Simulation summary

formula; symmetry; method; result; lab value
rock-salt barium oxide; Fm-3m; DFT-LDA; incompressibility 86 GPa; bulk modulus 72 GPa (powder)
silver gallium telluride; I-42d; r²SCANh; average volume per atom 30.6 A^3/atom; volume 29.51 Å³/atom (diffraction)
half-Heusler MnIrSn; -; GGA-PBE; length of lattice vector a 6.147 Å; a = 6.182 Å (diffraction)
β-potassium hexafluoroaluminate; -; r²SCAN+D4; E_f -3.45 eV/atom; K3AlF6 (tetragonal, I41/a): formation enthalpy -3326.3 kJ/mol (298 K)